[WC] HgSn₂SeTe₂ (P3̄m1), -1.5% equibiaxial strain in (0001), other strain components zero: electronic density of states near the Fermi level (within about 0.2 eV) = 0.376 states/eV per atom
[PET-OMat-S (machine-learned potential)] ordered Sc₀.₅In₀.₂₅Ga₀.₂₅N (Cmmm): arithmetic mean of the Voigt and Reuss shear moduli = 116.4 GPa, isotropic Young's modulus in the Voigt–Reuss–Hill (VRH) scheme = 286.5 GPa
[r²SCAN] HgNa₄As₂ (R3̄m), at the lattice parameters of Na₄HgP₂: mean nearest-neighbor separation = 2.716 Å, average As-site bond length (first coordination sphere) = 2.456 Å
[HSE] SiS2 (Pa-3): calculated E_g = 0.0 eV
[PET-OMAD-S (machine-learned potential)] ordered Sn₀.₂Si₀.₈C (P3m1) (remark: without LO-TO splitting): ω_max(Γ) = 896 cm^-1
[MACE-MPA-0 (machine-learned potential)] SnHfO₄ (P4̄m2): volume per atom = 12 Å^3/atom
[GGA-PBE] ordered Ba₀.₅Ca₀.₅FCl (R3̄m): volume per atom = 25 Å^3/atom
[GGA-PBE] InLaLi₂ (Fm3̄m): a = 7.128 Å, ρ = 4.907 g/cm^3, mean nearest-neighbor separation = 3.087 Å
[HSE06@PBE] B1 AlN, shear strain of +1.2% between the [001] and [110] directions: calculated E_g = 5.9 eV; vs expt.: unstrained AlN (wurtzite, P63mc): band gap 6.2 eV (300 K, direct)
[GGA-PBEsol] Al₃Ga₂InN₆ (P3m1), ε_[0001] = -2%, uniaxial: a = 3.214 Å, c = 15.33 Å, ρ = 5.076 g/cm^3, mean nearest-neighbor separation = 1.913 Å, minimum first-shell coordination distance d_min of Al = 1.876 Å, longest Al bond length in the first coordination shell = 1.932 Å
[rev-vdW-DF2] Ta₂O₅ (Cmmm), -0.5% isotropic strain within the (001) plane: hole effective mass (harmonic mean over directions) = 2.011 m_e, elastic strain energy = 1.285 meV per atom, direction-averaged in-plane stress σ_ip (positive for tension) = -3.017 GPa
[MACE-MPA-0 (machine-learned potential)] NdSm (P6₃/mmc): E_f = 0.0 eV/atom
[MACE-MPA-0 (machine-learned potential)] cubic SrTiO3 (Pm-3m): K_0 = 174 GPa; vs expt.: bulk modulus 174.1 GPa (adiabatic)
[GGA-PBE] tetragonal Mn2Sb (P4/nmm), -0.8% biaxial strain in the (001) plane: volume per atom = 16 Å^3/atom; vs expt.: unstrained Mn2Sb (P4/nmm): volume 18.17 Å³/atom (diffraction)
[r²SCAN] Ti (Im3̄m): electronic density of states near the Fermi level (within about 0.2 eV) = 2.210 states/eV per atom, average band velocity magnitude at E_F = 2.961 10⁵ m/s
[r²SCAN] Cu₃NaOS (R3m): CBM effective mass = 1.48 m_e